First-principles data

ordered Ta0.5Nb0.5ZrO4 [P-4m2], at a pressure of 2.5 GPa | PET-OMat-S (machine-learned potential) | V/N 11 Å³/atom
BeSiZr [P63/mmc], (10-10)-plane biaxial strain: +0.75% | WC | V/N 14 Å³/atom
Li6S4Zn [P63mc] | PBEsol | V/N 16 Å³/atom
orthorhombic nickel germanide | PBE | V/N 14 Å³/atom; vs experimental value: volume 13.40 Å³/atom (diffraction)